Simulation summary

| Crystal | Space group | Case | experimental value | Functional | Remark | Magnetization M [μ_B/atom] |
|---|---|---|---|---|---|---|
| CoAg<sub>7</sub> | I4/mmm | - | - | HISS | - | 0.00 |
| Co<sub>7</sub>Ge | Fm-3m | - | - | WC | - | 1.23 |
| Tb2O3 | P-3m1 | - | - | hybrid DFT (HSE06) | - | 2.40 |
| MnFe<sub>2</sub>Pt<sub>2</sub>Pd<sub>5</sub> | P4mm | -0.8% biaxial strain in the (001) plane | - | DFT (LDA) | - | 1.16 |
| Mn<sub>3</sub>S<sub>2</sub>Se | P6<sub>3</sub>mc | - | - | DFT (LDA) | - | 2.45 |
| Mn4FeRu3Ni4Ga4 | P-43m | -0.75% uniaxial strain along [111] | - | DFT (r2SCAN) | - | 1.03 |
| ZrMn2 | Fd-3m | - | - | DFT (LDA) | - | 0.41 |
| triiron tetraselenide (Fe<sub>3</sub>Se<sub>4</sub>) | C2/m | -1% uniaxial strain along [100] | unstrained Fe3Se4 (C2/m): saturation moment per atom 0.09857 μB (experimental value quoted from Adachi 1961) | LAK | - | 0.66 |
| MnCoNi<sub>6</sub> | Pmm2 | - | - | DFT (LDA) | - | 1.02 |
| Mn<sub>2</sub>PbAl | P4/mmm | on the lattice of Mn2GaAl | - | DFT-PBEsol | - | 0.63 |
| Mn<sub>3</sub>Co<sub>13</sub> | Cmm2 | - | - | DFT (r2SCAN) | - | 1.87 |
| CuZnP<sub>2</sub>O<sub>7</sub> | C2/c | - | - | hybrid DFT (HSE06) | - | 0.09 |
| MnB2GeO6 | R-3 | spins alternating (10-11) planes | - | DFT-PBEsol | - | 0.00 |
| Mn2CoGe | P4/mmm | -3% biaxial strain in the (001) plane | unstrained Mn2CoGe (F-43m): saturation moment per atom 0.7475 μB (polycrystal, 5 K, SQUID) | DFT (LDA) | - | 1.27 |
| Nb<sub>2</sub>Co<sub>3</sub>NiSi<sub>4</sub> | P-4m2 | - | - | PBEsol+SOC | - | 0.05 |
| FeNi5 | P4/mmm | +3% biaxial strain in the (001) plane | - | DFT-PBEsol | - | 0.95 |
| Na<sub>6</sub>CrFeSi<sub>2</sub>C<sub>2</sub>O<sub>14</sub> | Pm | +0.75% shear strain between [010] and [100] | - | DFT-PBEsol | not the ground state | 0.31 |
| Ba<sub>2</sub>CoPO<sub>6</sub> | Fm-3m | spins ferromagnetic | - | DFT-PBEsol | - | 0.40 |
| KYFeCl<sub>6</sub> | P312 | - | - | DFT-PBEsol | - | 0.44 |
| Cs2RbFeF6 | I4/m | spins ferromagnetic | - | DFT-PBEsol | - | 0.50 |
| Ti<sub>2</sub>FeN | P6<sub>3</sub>/mmc | - | - | hybrid DFT (HSE06) | - | 0.28 |
| KRuO<sub>3</sub> | P2<sub>1</sub>/m | - | - | DFT (LDA) | - | 0.03 |
| nickel germanate (Ni<sub>2</sub>GeO<sub>4</sub>) | Fd-3m | at 2.5 GPa | - | hybrid DFT (HSE06) | - | 0.57 |
| NiZn | Pm-3m | on the lattice of NiNb | - | DFT (LDA) | - | 0.00 |
| Rh<sub>3</sub>Co<sub>4</sub>Ag | Pmm2 | - | - | DFT (r2SCAN) | - | 1.32 |
| Zr<sub>3</sub>IrCo<sub>2</sub> | P-3m1 | - | - | DFT (r2SCAN) | - | 0.47 |
| Ni | Fm-3m | - | saturation moment per atom 0.62 μB (ground state) | DFT (LDA) | - | 0.56 |
| MnRhAsO | Pmmn | spins up-down-up-down | - | DFT (r2SCAN) | - | 0.00 |
| B20-type manganese monogermanide | - | - | saturation moment per atom 0.95 μB (B20, in a saturating field, 5 K, approximate; field-induced technical saturation above about 13 T, helimagnet, magnetization curves) | DFT-PBEsol | - | 0.93 |
| Pr<sub>2</sub>ZrO<sub>2</sub> | I4/mmm | - | - | DFT (r2SCAN) | doubtful: it relaxed to a cell whose proportions differ from the given one's by over 8% | 1.58 |
| Ba4ZnCuF12 | C2/m | - | - | DFT (r2SCAN) | - | 0.06 |
| CsMnCl3 | Pm-3m | - | - | PBEsol+U | - | 0.00 |